First-principles data

We ran r2SCAN+rVV10 on Be5ZnAs2Se3 (space group Imm2) and found that its energy above competing phases is 33 meV/atom and its cohesive energy is 3.78 eV/atom.

When CuSbTe2 (space group Pnma) is calculated with HSE06+D3, the theoretical least direct gap is 1.19 eV, the density is 6.76 g/cm³ and the energy above competing phases is 34 meV/atom.

We ran r2SCAN on Mo2B (molybdenum boride) (space group Cmcm) and found that its shear modulus is 180 GPa and its Young's modulus is 449 GPa.

We ran PBEsol on GaNbN2 (space group P63/mmc) and found that its density is 7.99 g/cm³ and its energy above competing phases is 246 meV/atom.

When 2H-AuAlO2 (space group P63/mmc) is calculated with r2SCAN+rVV10, the net magnetic moment is 0.00 μB/atom.

We ran r2SCAN on Li3MgSi4 (lithium magnesium silicide) (space group P4_1) and found that its formation energy is -0.11 eV/atom.

We ran r2SCAN on La2Ti2SiO9 (space group C2/m) and found that its formation energy is -3.54 eV/atom.

We ran r2SCAN+rVV10 on cadmoselite (CdSe) and found that its density is 5.59 g/cm³, its energy above competing phases is -376 meV/atom and its cohesive energy is 2.74 eV/atom. When CdSe (P63mc) is measured, the density is 5.66 g/cm³ (cadmoselite, wurtzite type, X-ray density) and the cohesive energy is 2.46 eV per atom (Born-Haber cycle).

When Cr2(SO4)3 (space group R-3) is calculated with r2SCAN+U, the volume is 12.4 Å³/atom. In experiments on it, the volume is 12.30 Å³/atom (diffraction).

When HgIn2Te2 (mercury indium telluride) (space group P2_1/m) is calculated with Ziman's formula (on r2SCAN's electron-phonon coupling, with PBEsol's spin-orbit correction), the rise of the phonon-limited resistivity with temperature at 300 K in r2SCAN, with any correction for spin-orbit coupling is 0.338 % per K.

When Hf3RuOs2 (space group P4/mmm) is calculated with r2SCAN, the density is 16.61 g/cm³, the energy above competing phases is 1 meV/atom, the cohesive energy is 7.77 eV/atom and the states at Fermi level is 0.14 per eV per atom.

We ran r2SCAN+DMFT at 600 K with no U on the anions, paramagnetic, from the conductivity under 0.5 eV on Nd3Ni2B2N3 (space group I4/mmm) and found that its plasma energy of the conductivity under 0.5 eV by DMFT is 4.43 eV.

When CuCdBS3 (space group Cc) is calculated with r2SCAN, static, by perturbation theory, the powder-averaged static d is 31.99 pm/V and the largest static d for like polarisations is 50.96 pm/V.

We ran r2SCAN+D4 on Li4Au2Te3 (lithium gold telluride) (space group P-3m1) and found that its volume is 22.7 Å³/atom.

We ran r2SCAN on Al3B (space group R-3m) and found that its bulk modulus is 112 GPa.

When metacinnabar (HgS) is calculated with r2SCAN, the shear modulus is 15 GPa and the Young's modulus is 40 GPa.